DFT results

[r2SCAN] GaTaO₄ (space group Immm): theoretical VBM–CBM gap = 2.6 eV; vs expt.: GaTaO4 (P2/c): band gap 4.61 eV (powder, diffuse reflectance)
[TM] LaGa2Sb (space group P4/mmm): theoretical VBM–CBM gap = 0.0 eV
[rev-vdW-DF2] TaNb2Si3Ge3 (space group C2): theoretical VBM–CBM gap = 0.0 eV
[r2SCAN] CoAuCu₄Sn₆ (space group P-3m1), under 20 GPa pressure: theoretical VBM–CBM gap = 0.0 eV
[mTASK] tetragonal BaO₂ (space group I4/mmm): theoretical VBM–CBM gap = 4.4 eV
[PBEsol+D3] RbIBr₂ (space group R-3m), in the unit cell of KIBr₂: theoretical VBM–CBM gap = 1.7 eV
[HSE06] B1 AmP: theoretical VBM–CBM gap = 0.0 eV
[HSE06] K₃NaAg₂SbBi (space group P1): theoretical VBM–CBM gap = 1.4 eV
[vdW-DF-C09] Y₆CP₂S₃ (space group C2/m): theoretical VBM–CBM gap = 0.0 eV
[LDA] ScAgSe₂ (space group P-3m1): theoretical VBM–CBM gap = 0.6 eV
[WC] AgAuPbO₂ (space group C2/c): theoretical VBM–CBM gap = 0.7 eV
[r2SCAN+rVV10] WSe₂ (space group R-3m): theoretical VBM–CBM gap = 0.0 eV; vs expt.: WSe2 (2H): band gap 1.2 eV (bulk)
[LDA+SOC] cubic Laves phase ZrCr₂, biaxially strained by +3% in the (111) plane: theoretical VBM–CBM gap = 0.0 eV
[r2SCAN-L] Zr₃Ir₂PdAl₃ (space group P-62m), in the unit cell of Zr₃Co₂PdAl₃: theoretical VBM–CBM gap = 0.0 eV
[BLYP] ordered CdS₀.₇₅Te₀.₂₅ (space group C2/m): theoretical VBM–CBM gap = 0.0 eV
[HSE06+D3(BJ)] C₁₀H₂₄Cu₂N₄O₈ (space group P-1) (remark: not the ground state): theoretical VBM–CBM gap = 3.3 eV
[WC] ZrMoCN (space group R3m), under 6 GPa pressure: theoretical VBM–CBM gap = 0.0 eV
[PBEsol] Cu₂CdSiSe₂Te₂ (space group C2), in the unit cell of Cu₂CdSiS₂Te₂: theoretical VBM–CBM gap = 0.6 eV
[DD-RSH-CAM] Cs₂ThBr₆ (space group Fm-3m): theoretical VBM–CBM gap = 7.0 eV
[r2SCAN] CaInGaTe₄ (space group I-4): theoretical VBM–CBM gap = 1.0 eV
[HSE06] TiTe (space group I41md): theoretical VBM–CBM gap = 0.0 eV
[r2SCAN] MnAu2 (space group I4/mmm): theoretical VBM–CBM gap = 0.0 eV
[PBEsol] Zr2BN (space group Cmcm): theoretical VBM–CBM gap = 0.0 eV
[PBEsol+SOC] PuSb (space group Fm-3m), under biaxial strain of +2.25% in the (001) plane, other dimensions fixed: theoretical VBM–CBM gap = 0.0 eV
[HSE06] MnFeGe (space group Pmmn), under 6 GPa pressure: theoretical VBM–CBM gap = 0.0 eV
[revTPSS] RhCo₃Al₄ (space group P4/mmm): theoretical VBM–CBM gap = 0.0 eV
[LDA] YNiIn (space group Pnma): theoretical VBM–CBM gap = 0.0 eV
[B1WC] Ba₂Sr₂Se₃Te (space group I4/mmm), under 2 GPa pressure: theoretical VBM–CBM gap = 2.6 eV
[GW (G0W0@HSE06)] ordered PbSe₀.₅Te₀.₅ (space group Pmn2₁), in the unit cell of Sn₂SeTe: theoretical VBM–CBM gap = 0.4 eV; vs expt.: unstrained PbSe0.5Te0.5 (alloy, Fm-3m): band gap 0.3 eV (300 K, optical gap)
[HSE06] Pb₃Hg₅S₈ (space group P3m1): theoretical VBM–CBM gap = 0.9 eV
[DD-RSH-CAM] Ca₂SiO₄ (space group I4/mmm), under 16 GPa pressure: theoretical VBM–CBM gap = 7.9 eV
[GW (G0W0@r2SCAN)] K3SF (space group Pm-3m): theoretical VBM–CBM gap = 4.6 eV